First-principles data

LiScSi2O6 clinopyroxene (space group C2/c, no. 15) by r²SCAN => volume 11 Å³ per atom [observed: volume 11.02 Å³/atom (diffraction)]
BaCa3(CO3)4 (space group R32, no. 155) by HSE => ε_inf 2.53, optical index n 1.59, birefringence δ 0.154, electronic zero-frequency reflectivity R(0) 0.052, electronic polarisability 21.7 Å³ per formula unit
Ba2LaInS5 (space group Cmc21, no. 36) by r2SCAN+rVV10 and r2SCAN (remark: signs depend on the cell's orientation) => d15 1.5 pC/N, d24 15.8 pC/N, d31 -2.4 pC/N, d32 19.8 pC/N, d33 -9.4 pC/N
Ag2SiTe2Se (space group Cmc21) by r2SCAN+rVV10 and r2SCAN => wavenumber of the most intense infrared band 277 cm-1, intensity of the strongest IR band 480 km/mol, total integrated IR intensity 1336 km/mol, frequency of the highest polar LO mode 392 cm-1
SrAl4 (space group I4/mmm, no. 139) by r²SCAN => ρ(300 K) 22 μΩ cm
Mn2TeS6 (space group C2/m, no. 12), 300 K by r2SCAN+rVV10 => a-axis lattice thermal conductivity 5.4 W m⁻¹ K⁻¹, lattice thermal conductivity along the b axis 16 W m⁻¹ K⁻¹, lattice thermal conductivity along the c axis 5.2 W m⁻¹ K⁻¹
eta-AuSn4 (space group Ccce, no. 68) by r²SCAN => average linear thermal expansion coefficient at 100 K 17.5 10⁻⁶/K, average linear thermal expansion coefficient at 200 K 19.5 10⁻⁶/K, average linear thermal expansion coefficient at 300 K 19.9 10⁻⁶/K, average linear thermal expansion coefficient at 400 K 20.0 10⁻⁶/K, average linear thermal expansion coefficient at 500 K 20.0 10⁻⁶/K [observed: linear thermal expansion coefficient 19.7 10⁻⁶/K (298 K, Bond X-ray diffractometry)]
lanthanum oxytelluride (space group I4/mmm, no. 139), conduction-band electrons by HSE06 with spin–orbit coupling => thermopower S with 1e+18 carriers/cm³ at 900 K -814 μV K⁻¹, thermopower S with 1e+19 carriers/cm³ at 900 K -615 μV K⁻¹, thermopower S with 1e+20 carriers/cm³ at 900 K -416 μV K⁻¹, thermopower S with 1e+21 carriers/cm³ at 900 K -215 μV K⁻¹
MnAl2Sb2(PO4)6 (space group R-3) by r2SCAN+U and HSE06 => frequency of the highest polar LO mode 1347 cm-1
CuIn4AlSe8 (space group P-42m, no. 111) by r2SCAN and r2SCAN+rVV10 => ε(0) 11
Ba3Ag2Zn2P4 (space group P-3m1), at 300 K by r2SCAN+rVV10 => lattice component of thermal conductivity (κ_l) 2.3 W m⁻¹ K⁻¹, lattice thermal conductivity without isotope scattering 2.3 W m⁻¹ K⁻¹, κ_lat (grain size 100 nm) 1.8 W m⁻¹ K⁻¹, phononic thermal diffusivity 1.4 mm²/s, volumetric specific heat at constant volume 1.62 MJ/(m³ K), anharmonic linewidth/frequency (heat-capacity-weighted, %) 2.8
cobalt carbonate (space group Pnma, no. 62) by r2SCAN+U => phonon cutoff frequency 1573 cm-1, highest zone-center longitudinal optical phonon frequency 1573 cm-1, phonon band center 564 cm-1, first-moment Debye temperature 1081 K, max. phononic bandgap width 263 cm-1, zero-point energy (ZPE) 104.8 meV/atom